DFT (PBEsol) predicts that L12 Cu3Pt has a volume of 12.4 Å³/atom.
SevenNet-0 (machine-learned potential) gives Al2CrMoNb2V2 [Pmn21, #31] (superlattice period 2 + 2) a volume of 15.2 Å³/atom.
DFT (PBEsol) predicts that YbPdPtPb [P4/mmm] (3 + 3 superlattice) (remark: doubtful: two programs disagree under PBEsol) has a volume of 19.1 Å³/atom.
DFT (r2SCAN) predicts that LiMg2Y [P4/mmm, #123] (superlattice period 3 + 3) has a volume of 24.3 Å³/atom.
PBEsol+SOC gives hafnium oxide [Pmn21, #31] a volume of 10.9 Å³/atom. Measurements on HfO2 (P21/c) find a volume of 11.53 Å³/atom (diffraction).
DFT (PBEsol) gives Br2ClCsGe [P4mm, #99] a volume of 31.9 Å³/atom.
DFT (PBEsol) predicts that HgGeS [Pmmn] has a volume of 22.4 Å³/atom.
DFT (PBEsol) predicts that Cd4S2SeTe [I-4] has a volume of 27.8 Å³/atom.
DFT (PBEsol) predicts that Ir3Nb [P63/mmc, #194] has a volume of 14.6 Å³/atom. In experiments on Ir3Nb (Pm-3m), the volume is 14.72 Å³/atom (diffraction).
DFT (r2SCAN) predicts that AsGd2O8V [I-4m2, #119] (superlattice period 1 + 1) has a volume of 13.7 Å³/atom.
DFT (r2SCAN) gives AsB2P [Pmc21, #26] a volume of 12.6 Å³/atom.
DFT (PBEsol) predicts that AuCd2In2Rh [P4/mmm, #123] (superlattice period 4 + 4) has a volume of 21.7 Å³/atom.